First-principles data

orthorhombic CuNiPdSn [Pmmm], sheared by +2.4% between the [001] and [010] axes | DFT-LDA | lowest zone-center optical phonon frequency (negative if imaginary) 113.3 cm-1
cubic potassium hexabromoosmate(IV) (K2OsBr6) [Fm-3m], +2% [111] uniaxial strain | DFT (r2SCAN) | near-Fermi-level density of states (DOS, window half-width ≈ 0.2 eV) 0.591 states/eV per atom | spin polarization near the Fermi level -100 % | largest single-site spin moment (m_max) 1.521 μ_B | strain energy E_s 0.866 meV atom⁻¹ | uniaxial tensile stress (negative in compression) 0.461 GPa
Zr2SnP [P63/mmc] | hybrid DFT (HSE06) (remark: doubtful: it includes the strain energy of another functional's geometry) | formation energy from the elements -1.09 eV atom⁻¹
cubic manganese trifluoride (MnF3) [Pm-3m], AFM, alternating (001) planes | DFT (r2SCAN) | net magnetization 0.00 μ_B/atom
tetragonal Al4AsGaN4 [I-4m2] | DFT (r2SCAN) | volume per atom 12.5 Å^3/atom
trigonal As2Bi2Hf3Ti [P-3m1], ordering with P-3m1 symmetry, 0% of pairs unlike | vdW-DF-cx | near-Fermi-level density of states (DOS, window half-width ≈ 0.4 eV) 0.374 states/eV per atom
monoclinic BaGeLi2SSe2Te [Cm], same cell size and shape as Li2BaSiSTeSe2 | HSEsol | calculated lowest direct bandgap 1.872 eV
cubic Ge2O6PbSr [Fm-3m], -1.5% [111] uniaxial strain | vdW-DF3-opt2 | volume per atom 11.2 Å^3/atom
trigonal As3B5Ga3N5 [P3m1], same cell size and shape as Al3B5N5As3 | OFR2 | near-Fermi-level density of states (DOS, window half-width ≈ 0.4 eV) 0.292 states/eV per atom
Cu2InGaS4 [I-42m] | DFT-LDA (remark: doubtful: the gap is so narrow that the bands may be crossed or inverted) | calculated lowest direct bandgap 0.139 eV
orthorhombic Cu3Mo2Pt6W [Cmmm], ε_biax = +2% in the (001) plane | HISS | near-Fermi-level density of states (DOS, window half-width ≈ 0.4 eV) 0.352 states/eV per atom
orthorhombic Si6VW2 [Immm], P = 4 GPa | rev-vdW-DF2 | near-Fermi-level density of states (DOS, window half-width ≈ 0.2 eV) 0.299 states/eV per atom
tetragonal Hf3Ni2Pd [P4/mmm] | hybrid DFT (HSE06) | B_0 157 GPa
trigonal AgAuCe2Sn2 [P3m1], same cell size and shape as Ce2AgAuGe2 | PBEsol+SOC | near-Fermi-level density of states (DOS, window half-width ≈ 0.2 eV) 2.725 states/eV per atom | largest single-site spin moment (m_max) 0.663 μ_B | highest atom-resolved orbital moment m_L in absolute value 0.604 μ_B
orthorhombic perovskite BTO, sheared by +3% between the [010] and [100] axes | hybrid DFT (HSE06) | effective mass of electrons 0.80 m₀ [observed: unstrained BaTiO3 (P4mm): electron mass = 6.5 m_e]
rhombohedral Ir3Pb2Sc2 [R3m] | r2SCAN+SOC | near-Fermi-level density of states (DOS, window half-width ≈ 0.2 eV) 0.342 states/eV per atom
tetragonal Ag3Co4 [I4/mmm], same cell size and shape as Ir4Ag3 | DFT (r2SCAN) | net magnetization 1.07 μ_B/atom
orthorhombic silver thioarsenate (Ag3AsS4) [Pmn2_1], +2% biaxial strain parallel to (100), zero out-of-plane strain | DFT-LDA | calculated lowest direct bandgap 0.351 eV
CaPd4O8 [R-3m], -1.5% biaxial strain in the (0001) plane | PBEsol+DMFT | maximum long-time d-shell magnetic moment in the paramagnetic phase 1.584 μ_B | maximum instantaneous local moment of a d shell 1.689 μ_B
trigonal Al5As4InP2 [P3m1], P = 2 GPa | GFN1-xTB (tight binding) | volume per atom 21.7 Å^3/atom
tetragonal AlO2SY [P4mm], ε_biax = -3.6% in the (001) plane | DFT-LDA | strain energy E_s 41.30 meV atom⁻¹ | mean biaxial stress (tension positive) -13.75 GPa
Ca4GeTe2S3 [C2], -0.8% uniaxial strain along [100] | SevenNet-l3i5 (machine-learned potential) | strain energy E_s 0.346 meV atom⁻¹ | uniaxial tensile stress (negative in compression) -0.512 GPa
CuPt-ordered AsIn2Sb [R3m] | DFT (r2SCAN) (remark: doubtful) | near-Fermi-level density of states (DOS, window half-width ≈ 0.2 eV) 0.026 states/eV per atom
rhombohedral BiLaO6Sn2 [R-3], ε = +1.5% along [11-20], all other strain components zero | LAK | calculated energy gap 1.53 eV
hexagonal Cu2SbSn [P-6m2], same cell size and shape as Ni2SnSb | DFT (PBEsol) (remark: doubtful) | ⟨v_F⟩ 9.219 10⁵ m/s
chalcopyrite copper aluminum sulfide | vdW-DF3-opt1 | calculated energy gap 1.73 eV [observed: band gap = 3.35 eV]
rhombohedral Ag3Ru4 [R-3m], +2% biaxial strain parallel to (0001), zero out-of-plane strain | DFT (PBEsol) | near-Fermi-level density of states (DOS, window half-width ≈ 0.2 eV) 0.988 states/eV per atom | strain energy E_s 18.06 meV atom⁻¹ | mean biaxial stress (tension positive) 9.603 GPa
rhombohedral C6Cu3LiNa2 [R32] | DFT (PBEsol) | median of the optical transition energies 4.020 eV
monoclinic O2SSeTe2 [Pm], ε_biax = +1% in the (001) plane | rev-vdW-DF2 (remark: doubtful: it relaxed to a cell whose proportions differ from the given one's by over 8%) | effective mass of electrons 0.24 m₀
In4N3P [Cm] | MACE-MPA-0 (machine-learned potential) | formation energy from the elements 0.06 eV atom⁻¹
monoclinic CFe2Sc2Sn2 [C2/m], ferromagnetically ordered | LAK | near-Fermi-level density of states (DOS, window half-width ≈ 0.4 eV) 0.373 states/eV per atom | spin polarization near the Fermi level -13.46 % | largest single-site spin moment (m_max) 2.860 μ_B
hexagonal CdMoN2 [P6_3mc], -0.5% [0001] uniaxial strain | hybrid DFT (HSE06) | calculated energy gap 0.00 eV